DFT results

formula & symmetry & case & method & remark & result & measured \\
\hline
cubic Ca$_{2}$AuSb & Fm$\bar{3}$m, #225 & - & rSCAN & - & calculated minimum vertical band gap 0.449 eV & - \\
rhombohedral potassium niobate & - & +1.5% uniaxial strain along [1-100], other dimensions held & HSE06 & - & calculated minimum vertical band gap 4.729 eV & - \\
orthorhombic hafnium germanate (HfGeO$_{4}$) & Cmmm, #65 & - & DD-r²SCANH & - & calculated minimum vertical band gap 4.208 eV & - \\
CaSnWO6 & P312 & - & LDA & - & calculated minimum vertical band gap 2.480 eV & - \\
monoclinic PbGe$_{2}$Te$_{3}$ & Cm, #8 & - & PBEsol & - & calculated minimum vertical band gap 0.626 eV & - \\
Al2Se3 & Imm2 & - & DSH & - & calculated minimum vertical band gap 2.965 eV & Al2Se3 (defect wurtzite, P63mc): band gap = 3.1 eV (300 K) \\
CaRuCdH6 & Cm & - & PBEsol & - & calculated minimum vertical band gap 2.647 eV & - \\
monoclinic CdZnSe$_{2}$ & Cm, #8 & - & DSH & - & calculated minimum vertical band gap 2.288 eV & CdZnSe2 (alloy, F-43m): band gap = 2.1 eV (experimental value quoted from Adachi's 2009 compilation) \\
tetragonal BeLi$_{2}$Br$_{4}$ & I$\bar{4}$2m, #121 & - & HSEsol & - & calculated minimum vertical band gap 6.287 eV & - \\
InGaPSb & Pmm2 & - & evGW@r²SCAN & - & calculated minimum vertical band gap 0.660 eV & - \\
layered hexagonal MgMoN$_{2}$ & - & +2% uniaxial strain along [0001] & RS-DDH & - & calculated minimum vertical band gap 2.275 eV & - \\
InGaSe2 & P3m1 & - & vdW-DF & - & calculated minimum vertical band gap 0.231 eV & - \\
tetragonal GaAlN$_{2}$ & P$\bar{4}$m2, #115 & - & r²SCANh & - & calculated minimum vertical band gap 3.976 eV & - \\
tetragonal BaCaAg$_{2}$Te$_{2}$F$_{2}$ & P4mm, #99 & at 1 GPa & PBEsol & - & calculated minimum vertical band gap 1.383 eV & - \\
orthorhombic CsAuZnSe$_{2}$ & Cmme, #67 & +1.12% shear strain between [001] and [100] & r2SCAN & - & calculated minimum vertical band gap 2.315 eV & - \\
monoclinic CsKH$_{2}$S$_{2}$ & Pm, #6 & +2% biaxial strain in the (100) plane & evGW@r²SCAN & - & calculated minimum vertical band gap 6.344 eV & - \\
tetragonal PbBe$_{4}$SSe$_{4}$ & I$\bar{4}$m2, #119 & - & HSE06 & - & calculated minimum vertical band gap 1.498 eV & - \\
tetragonal CsCdP & P4/nmm, #129 & - & HSE06 & - & calculated minimum vertical band gap 1.169 eV; m$_{h}$* (harmonic average over directions) 0.521 m0 & - \\
bismite (bismuth(III) oxide) & - & - & LDA & - & calculated minimum vertical band gap 2.387 eV & Bi2O3 (β, tetragonal, P-421c): band gap = 2.58 eV \\
Mg2STe & R3m & - & HSE06 & - & calculated minimum vertical band gap 2.322 eV & - \\
monoclinic Cu$_{2}$CdPbSTe$_{3}$ & Cm, #8 & - & HSE06 & doubtful & calculated minimum vertical band gap 0.253 eV & - \\
In2ZrF6 & P-3m1 & - & DD-RSH-CAM & - & calculated minimum vertical band gap 5.696 eV & - \\
trigonal silver aluminium sulfide (AgAlS$_{2}$) & P3m1, #156 & +2.25% shear strain between [0001] and [11-20] & PBEsol+D3(BJ) & - & calculated minimum vertical band gap 1.869 eV & unstrained AgAlS2 (I-42d): band gap = 3.13 eV (single crystal, room-temperature gap) \\
elpasolite CLLC & Fm$\bar{3}$m, #225 & - & evGW@r²SCAN & - & calculated minimum vertical band gap 8.617 eV & - \\